compound; space group; case; theory; remark; calculated E_gap [eV]; measured
TiSHI; R3m; -; PBE0; -; 2.16; -
Ge5SiN8; F-43m; -; PBEsol; -; 1.92; -
orthorhombic strontium tin oxide; Cmcm; under uniaxial strain of -1.6% in the [100] direction; HSE06; -; 4.22; unstrained SrSnO3 (Pnma): band gap 4.16 eV
Ra2ZrSnO6; Fm-3m; -1% biaxial strain in the (001) plane; r2SCAN; -; 4.58; -
monoclinic ordered TaPTe0.75Se0.25; C2; -; LDA; -; 0.00; -
KRbS; P42/mmc; -; HSE06; -; 2.95; -
trigonal CoNiCuSn2; P3m1; under biaxial strain of +2% in the (11-20) plane; HSE06; -; 0.00; -
Mg3BN3; P63/mmc; -3% biaxial strain in the (0001) plane; revM06; -; 4.71; -
tetragonal V4NbB4; I4/m; -; PBEsol; -; 0.00; -
double perovskite barium zinc tungstate; -; under biaxial strain of +1.2% in the (110) plane; r2SCAN; -; 3.39; -
orthorhombic SrPbHf2O6; Imm2; under uniaxial strain of +1% in the [001] direction; PBEsol; -; 3.36; -
monoclinic niobium diarsenide; C2/m; (001) plane strained biaxially by +1.5%, remaining dimensions unchanged; r2SCANh+SOC; doubtful; 0.16; unstrained NbAs2 (C2/m): band gap 0 eV (a metal, no gap)
orthorhombic ordered GeSe0.75Te0.25; Cmmm; -; PBEsol; -; 0.00; -
rhombohedral AgSb3; R-3m; -; r2SCAN; -; 0.00; -
MgLa2SiO6; I4/m; -; MS-PBEl; -; 3.85; -
rhombohedral Cs2Rb2BeP2; R-3m; -; PBEsol; -; 0.94; -
trigonal ordered In0.25Ga0.75Te0.75S0.25; P3m1; under 0.5 GPa; DD-PBE0; -; 1.12; -
cubic platinum(IV) selenide; Fd-3m; lattice fixed to that of PtS2; HSE06; -; 0.76; PtSe2 (1T, P-3m1): band gap 0.62 eV (film, bilayer, scanning tunneling spectroscopy)
orthorhombic PdNi2AgCu2; Cmmm; -; r2SCAN; -; 0.00; -
hexagonal Cu6GaGe; P-6m2; lattice fixed to that of Cu6SnGe; r2SCAN; -; 0.00; -
TaPt; P4/mmm; -; BEEF-vdW; -; 0.00; TaPt (phase not stated): band gap 0 eV (a metal, no gap)
tetragonal beryllium monoxide; P42/mnm; under 10 GPa; mTASK; -; 10.33; BeO (P63mc) at ambient pressure: band gap 10.5 eV
monoclinic calcium dioxide; C2/c; -; mBEEF; -; 3.70; -
LuP2O4Cl; P4/mmm; -; HSE06; -; 0.62; -